First-principles data

We ran PBEsol on WMnMoAl (F-43m) (on the lattice of WMnFeAl) and found that its lowest optical-branch frequency at the BZ center (negative for an imaginary mode) is 213.1 1/cm.

When Li8SF6 (R-3) is calculated with HSE06, the calculated bandgap energy is 6.2 eV.

When Ca2LaNbO6 (I4/m) is calculated with r²SCAN, the calculated bandgap energy is 3.4 eV.

When Ti3S2Se4 (P3m1) is calculated with OFR2, the density of states N(E) averaged over approximately EF ± 0.2 eV is 0.227 states/eV per atom.

When Ga5N2AsSb2 (R3m) is calculated with r²SCAN (remark: without LO-TO splitting), the top zone-centre optical mode is 619 1/cm.

When tetragonal AgGaS2 (+0.75% uniaxial strain along [001]) is calculated with N12, the static εr is 9. As measured, unstrained AgGaS2 (I-42d) has a static permittivity of 8.41 (average over crystal directions).

When MgCd4ZnO6 (Pm) is calculated with PBEsol, the conduction-band effective mass is 0.18 m0.

When MgPd2Cd (Fm-3m) is calculated with PBEsol, the formation energy per atom is -0.6 eV atom⁻¹.

When Ge2Pb7C (R3m) is calculated with r²SCAN, the mean atomic volume is 33 Å^3/atom.

We ran PBEsol on PbS (P21/m) (at 6 GPa) and found that its lowest optical-branch frequency at the BZ center (negative for an imaginary mode) is 34.39 1/cm.

When CaLaAsS (R3m) is calculated with r²SCAN, the mean atomic volume is 27 Å^3/atom.

We ran r2SCAN+D3(BJ) on TeAsCl (P63mc) (-2.4% uniaxial strain along [1-100]) and found that its mean atomic volume is 26 Å^3/atom.

We ran PBEsol on Sr2GeO4 (I4/mmm) (+1% biaxial strain in the (001) plane) and found that its strain energy per atom is 1.599 meV per atom and its average in-plane normal stress (+ tensile, − compressive) is 2.179 GPa.

When Li2InGaSe4 (I-4) (at 4.5 GPa) is calculated with r²SCAN, the lowest optical-branch frequency at the BZ center (negative for an imaginary mode) is 61.21 1/cm, the mean electronic dielectric constant ε∞ is 5.495, the isotropically averaged refractive index n(λ → ∞) is 2.344 and the birefringence (ne − no) is 0.058.

When YGaSe2 (Pm) is calculated with r²SCAN, the formation energy per atom is -1.5 eV atom⁻¹.

When Rh2PtAl (P4/mmm) is calculated with LDA (remark: doubtful: it includes the strain energy of another functional's geometry), the formation energy per atom is -0.5 eV atom⁻¹.

When ordered Mg0.8Cd0.2S (I-4m2) is calculated with r²SCAN, the mean atomic volume is 23 Å^3/atom.

When ZnSe (Fm-3m) (+2% biaxial strain in the (001) plane) is calculated with HSE06, the mean atomic volume is 19 Å^3/atom. Experiment gives unstrained ZnSe (F-43m) a volume of 22.76 Å³/atom (diffraction).

When MnRh2Al3 (P4/mmm) (+0.75% biaxial strain in the (001) plane) is calculated with PBEsol+DMFT, the calculated bandgap energy is 0.0 eV.

When InSbS4 (C2/m) is calculated with PET-OMAD-S (machine-learned potential) (remark: without LO-TO splitting), the top zone-centre optical mode is 332 1/cm.

When TiNbAlN (P-6m2) is calculated with r²SCAN, the formation energy per atom is -1.1 eV atom⁻¹.

We ran vdW-DF3-opt2 on TiW2O8 (C2/m) (on the lattice of ZrW2O8) and found that its calculated bandgap energy is 2.3 eV.

When Cd2Mg2SeTe3 (P3m1) is calculated with PET-OMat-S (machine-learned potential) (remark: without LO-TO splitting), the top zone-centre optical mode is 265 1/cm.

We ran PET-MAD-S 1.6 (machine-learned potential) on CaHAs (Pnma) and found that its mean atomic volume is 19 Å^3/atom.